HfPtTe4 (space group C2/m, no. 12) by HSE06+D3(BJ) => electronic DOS in a window of about ±0.2 eV centered on the Fermi energy 0.132 states/eV per atom
NaNCO (space group Cmcm, no. 63) by HSE06 => calculated minimum direct band gap 6.318 eV
Hg3Mg3SSe5 (space group P3m1, no. 156) by vdW-DF-cx => enthalpy of formation -0.78 eV/atom
IrRu4Ni3 (space group P2/m, no. 10) by PBEsol => lowest zone-center optical phonon frequency (negative if imaginary) 75.02 cm⁻¹
Rb2MoOCl5 (space group I4mm), +1% biaxial strain in the (110) plane by LDA => net magnetization 0.11 μB/atom
YRu (space group P63/mmc) by HSE06 (remark: without LO-TO splitting) => highest phonon wavenumber at q = 0 (without LO–TO splitting) 326 cm⁻¹
Mg2La2Sb2P (space group I4/mmm) by PBEsol => K0 57 GPa
FePdS2 (space group P-6m2), -3% uniaxial strain along [0001], other dimensions held by r2SCAN => calculated E_gap 0.00 eV
La2Rh4CoBi3 (space group P-4m2, no. 115) by r2SCAN (remark: doubtful) => DOS spin polarization near EF -1.23 %
Sc4AgNi2Cd (space group R-3m) by HISS => V/N 18.4 A^3/atom
FeCdGe2As4 (space group I-4, no. 82) by PBEsol+DMFT => largest long-lived d-shell local moment in the paramagnetic state 2.834 μ_B, maximum equal-time d-shell moment 2.961 μ_B
D019 Ti3Al, +1% equibiaxial strain in (11-20), other strain components zero by MACE-MPA-0+D3(BJ) (machine-learned potential) => strain-induced change in total energy 3.406 meV per atom, direction-averaged in-plane stress σip (positive for tension) 3.331 GPa
Cu3AgZn (space group C2/c, no. 15) by PBEsol => ΘD (elastic) 299.5 K
MgAg2SiTe4 (space group I-42m, no. 121), uniaxial [110] strain of -0.5% by HSE06 => ⟨ε⊥⟩ 0.178 %
AgTlO2 (space group R-3m, no. 166) by HSE06 (remark: doubtful) => calculated minimum direct band gap 0.736 eV
B2 RuAl (space group Pm-3m) by r2SCAN-L => V/N 13.4 A^3/atom; vs measured: volume = 13.39 Å³/atom (diffraction)
CrMoC2 (space group P-6m2, no. 187) by HSE06 => electronic DOS in a window of about ±0.2 eV centered on the Fermi energy 0.208 states/eV per atom, average Fermi velocity 4.507 10⁵ m/s, polycrystalline shear modulus in the Voigt-Reuss-Hill approximation 266.1 GPa, Young's modulus (Voigt–Reuss–Hill average) 649.8 GPa, elastic stiffness coefficient c11 667.9 GPa, elastic stiffness coefficient c12 234.2 GPa
Li3AuI4 (space group Amm2) by HSE06 => D_calc 4.553 g/cm³, avg. NN distance rNN 2.770 angstrom, unit-cell parameter a 4.581 angstrom, lattice constant b 9.066 angstrom, c-axis length 12.74 angstrom, ⟨d⟩ from the Au site to its 4 NNs 2.813 angstrom
CdMgSTe (space group I-4m2, no. 119) by r2SCAN => electronic DOS in a window of about ±0.2 eV centered on the Fermi energy 0.056 states/eV per atom
Ti2Fe3Al (space group P4/mmm), on the lattice of V2Fe3Al by r2SCAN (remark: doubtful: the average over energy may be far from the value at the Fermi level itself, and can even change the other way) => electronic DOS in a window of about ±0.2 eV centered on the Fermi energy 0.809 states/eV per atom
Nb4B2GeSe (space group P-6m2, no. 187), cell parameters taken from Nb4B2SnSe by r2SCAN => electronic DOS in a window of about ±0.2 eV centered on the Fermi energy 0.380 states/eV per atom
BaZnBiH (space group P3m1, no. 156) by RPA@r2SCAN (remark: doubtful: it includes the strain energy of another functional's geometry) => enthalpy of formation -0.70 eV/atom
TaTiN (space group P4/nmm, no. 129) by PBEsol => elastic stiffness coefficient c33 213.2 GPa, elastic stiffness coefficient c44 121.8 GPa, Poisson's ratio (Voigt–Reuss–Hill average) 0.330, polycrystalline longitudinal sound velocity 5.423 km s⁻¹, transverse elastic wave velocity in the polycrystal 2.731 km s⁻¹, ΘD (elastic) 394.6 K
CdPb4S5 (space group I4/mmm, no. 139) by PBEsol => effective mass of electrons 0.24 m0